DFT results

SevenNet-l3i5 (machine-learned potential) run on As2 In3 P1 (I-4m2) finished: shear modulus (Hill average) = 24.89 GPa, Young's modulus (Hill average) = 64.07 GPa, elastic constant C11 = 85.15 GPa, elastic constant C12 = 25.90 GPa, elastic constant C13 = 37.69 GPa, elastic constant C33 = 78.52 GPa
SevenNet-l3i5 (machine-learned potential) run on Nb1 O4 Sn1 (R-3m) finished: shear modulus (Hill average) = 66.92 GPa, Young's modulus (Hill average) = 171.2 GPa, elastic constant C11 = 206.3 GPa, elastic constant C12 = 55.63 GPa, elastic constant C13 = 115.0 GPa, elastic constant C33 = 185.7 GPa
MACE-MPA-0 (machine-learned potential) run on Mg2CdHg2Se5 (I-4m2) finished: shear modulus (Hill average) = 14.42 GPa, Young's modulus (Hill average) = 38.64 GPa, elastic constant C11 = 64.30 GPa, elastic constant C12 = 22.17 GPa, elastic constant C13 = 35.12 GPa, elastic constant C33 = 49.42 GPa
r2SCAN run on Cl6 Cs2 Re1 (Fm-3m) finished: shear modulus (Hill average) = 6.87 GPa, Young's modulus (Hill average) = 17.43 GPa, elastic constant C11 = 19.33 GPa, elastic constant C12 = 9.19 GPa, elastic constant C44 = 8.42 GPa, largest spin moment on one atom = 2.485 μB
PET-OMAD-S (machine-learned potential) run on rutile (TiO2) finished: shear modulus (Hill average) = 86.61 GPa, Young's modulus (Hill average) = 229.4 GPa, elastic constant C11 = 241.0 GPa, elastic constant C12 = 208.7 GPa, elastic constant C13 = 157.8 GPa, elastic constant C33 = 472.8 GPa [experiment: shear modulus = 111 GPa (rutile), Young's modulus = 283 GPa (rutile, ceramic), C11 = 273 GPa (rutile, single crystal, 293 K), C12 = 177.96 GPa (rutile, single crystal, 298 K), C13 = 150 GPa (rutile), C33 = 484 GPa (single crystal, 300 K)]
PET-OMat-S (machine-learned potential) run on Ag3 Fe1 (Pm-3m) (remark: not the ground state) finished: shear modulus (Hill average) = 15.56 GPa, Young's modulus (Hill average) = 44.34 GPa, elastic constant C11 = 104.0 GPa, elastic constant C12 = 95.53 GPa, elastic constant C44 = 34.21 GPa, Poisson's ratio (Hill average) = 0.425
PET-MAD-S 1.6 (machine-learned potential) run on cubic perovskite BaTiO3 finished: shear modulus (Hill average) = 114.5 GPa, Young's modulus (Hill average) = 280.3 GPa, elastic constant C11 = 302.1 GPa, elastic constant C12 = 103.0 GPa, elastic constant C44 = 125.7 GPa, Poisson's ratio (Hill average) = 0.224 [experiment: Young's modulus = 120 GPa (cubic, ceramic, above Tc), C11 = 214 GPa (cubic), C12 = 140 GPa (cubic), C44 = 108 GPa (cubic, single crystal, paraelectric phase); BaTiO3 (P4mm): Poisson's ratio = 0.31 (polycrystal); BaTiO3 (tetragonal, P4mm): shear modulus = 67 GPa (polycrystal, 293 K, isotropic average from single-crystal data)]
MACE-MPA-0 (machine-learned potential) run on IrRhAl (P3m1) finished: shear modulus (Hill average) = 96.85 GPa, Young's modulus (Hill average) = 253.7 GPa, elastic constant C11 = 361.6 GPa, elastic constant C12 = 145.8 GPa, elastic constant C13 = 143.7 GPa, elastic constant C33 = 410.9 GPa
PET-MAD-S 1.6 (machine-learned potential) run on C2 Nb1 Sb1 (P6_3mc) (remark: doubtful: it relaxed to a cell whose proportions differ from the given one's by over 8%) finished: shear modulus (Hill average) = 34.58 GPa, Young's modulus (Hill average) = 89.79 GPa, elastic constant C11 = 211.0 GPa, elastic constant C12 = 88.01 GPa, elastic constant C13 = 18.31 GPa, elastic constant C33 = 88.42 GPa
PBE run on CuAu-ordered GaP0.5As0.5 finished: shear modulus (Hill average) = 45.93 GPa, Young's modulus (Hill average) = 112.7 GPa, elastic constant C11 = 138.1 GPa, elastic constant C12 = 21.12 GPa, elastic constant C13 = 46.66 GPa
PET-OMAD-S (machine-learned potential) run on YSc3InN5 (Cm) finished: shear modulus (Hill average) = 119.3 GPa, Young's modulus (Hill average) = 294.3 GPa
PET-OMAD-S (machine-learned potential) run on Mg6P3As (R-3m) finished: shear modulus (Hill average) = 40.02 GPa, Young's modulus (Hill average) = 97.38 GPa, elastic constant C11 = 112.6 GPa, elastic constant C12 = 30.32 GPa, elastic constant C13 = 32.53 GPa, elastic constant C33 = 100.0 GPa
PET-OMat-S (machine-learned potential) run on Ge6 Si5 Sn1 (P3m1) finished: shear modulus (Hill average) = 45.55 GPa, Young's modulus (Hill average) = 111.0 GPa, elastic constant C11 = 131.9 GPa, elastic constant C12 = 34.64 GPa, elastic constant C13 = 28.51 GPa, elastic constant C33 = 144.7 GPa
PET-OMat-S (machine-learned potential) run on AuCu3-type YTl3 (Pm-3m) finished: shear modulus (Hill average) = 16.54 GPa, Young's modulus (Hill average) = 44.15 GPa, elastic constant C11 = 61.95 GPa, elastic constant C12 = 35.82 GPa, elastic constant C44 = 19.37 GPa, Poisson's ratio (Hill average) = 0.335
MACE-MPA-0 (machine-learned potential) run on Nb1 O6 Sr2 Ti1 (P4/mmm) finished: shear modulus (Hill average) = 90.19 GPa, Young's modulus (Hill average) = 230.5 GPa, elastic constant C11 = 331.1 GPa, elastic constant C12 = 92.76 GPa, elastic constant C13 = 97.53 GPa, elastic constant C33 = 318.7 GPa
PET-OMAD-S (machine-learned potential) run on ordered Ga0.5Al0.5Sb (P3m1) finished: shear modulus (Hill average) = 26.27 GPa, Young's modulus (Hill average) = 66.81 GPa, elastic constant C11 = 84.98 GPa, elastic constant C12 = 33.44 GPa, elastic constant C13 = 25.14 GPa, elastic constant C33 = 101.2 GPa
PET-OMat-S (machine-learned potential) run on As4 C1 Mo1 V4 (P3m1) finished: shear modulus (Hill average) = 100.0 GPa, Young's modulus (Hill average) = 250.1 GPa, elastic constant C11 = 241.3 GPa, elastic constant C12 = 83.73 GPa, elastic constant C13 = 137.1 GPa, elastic constant C33 = 360.7 GPa
PBEsol run on C54 RuAl2 finished: shear modulus (Hill average) = 109.9 GPa, Young's modulus (Hill average) = 273.7 GPa, Poisson's ratio (Hill average) = 0.246, longitudinal speed of sound in a polycrystal = 7.215 km/s, transverse speed of sound in a polycrystal = 4.188 km/s, elastic Debye temperature = 578.2 K [experiment: Debye temperature = 520 K (orthorhombic TiSi2 type, ceramic, from elastic constants, ultrasonic pulse echo)]
PET-OMat-S (machine-learned potential) run on cubic KGeI3 finished: shear modulus (Hill average) = 10.57 GPa, Young's modulus (Hill average) = 27.21 GPa, elastic constant C11 = 41.91 GPa, elastic constant C12 = 11.01 GPa, elastic constant C44 = 8.16 GPa, Poisson's ratio (Hill average) = 0.287
CHGNet 0.3.0 (machine-learned potential) run on Ga1 N1 finished: shear modulus (Hill average) = 64.20 GPa, Young's modulus (Hill average) = 176.3 GPa, elastic constant C11 = 320.4 GPa, elastic constant C12 = 203.6 GPa, elastic constant C13 = 177.0 GPa, elastic constant C33 = 328.4 GPa [experiment: shear modulus = 121 GPa (hexagonal, Voigt average of measured single-crystal stiffnesses), Young's modulus = 308 GPa (single crystal), C11 = 377 GPa (hexagonal, single crystal), C12 = 145 GPa (wurtzite, single crystal, bulk), C13 = 106 GPa (wurtzite), C33 = 398 GPa (wurtzite, single crystal, bulk)]
EAM (force field) run on Co4 Mo1 Ti1 (F-43m) finished: shear modulus (Hill average) = 68.24 GPa, Young's modulus (Hill average) = 180.0 GPa, elastic constant C11 = 236.6 GPa, elastic constant C12 = 130.4 GPa, elastic constant C44 = 80.70 GPa, Poisson's ratio (Hill average) = 0.319
PBE+D3(BJ) run on rhombohedral MoS2 finished: shear modulus (Hill average) = 46.25 GPa, Young's modulus (Hill average) = 111.4 GPa, elastic constant C11 = 234.1 GPa, elastic constant C12 = 57.22 GPa, elastic constant C13 = 15.51 GPa [experiment: MoS2 (phase not stated): Young's modulus = 270 GPa (2D material)]
rVV10 run on B3 N2 P1 (P6_3/mmc) (remark: doubtful) finished: shear modulus (Hill average) = 49.33 GPa, Young's modulus (Hill average) = 126.6 GPa, elastic constant C11 = 516.7 GPa, elastic constant C12 = 204.8 GPa, elastic constant C13 = -0.56 GPa, elastic constant C33 = 33.52 GPa
vdW-DF-C09 run on O2 Si1 (I4_1/amd) finished: shear modulus (Hill average) = 149.8 GPa, Young's modulus (Hill average) = 368.7 GPa, elastic constant C11 = 493.1 GPa, elastic constant C12 = 105.4 GPa, elastic constant C13 = 135.0 GPa [experiment: O2 Si1 (amorphous): shear modulus = 30 GPa, Young's modulus = 73 GPa (bulk)]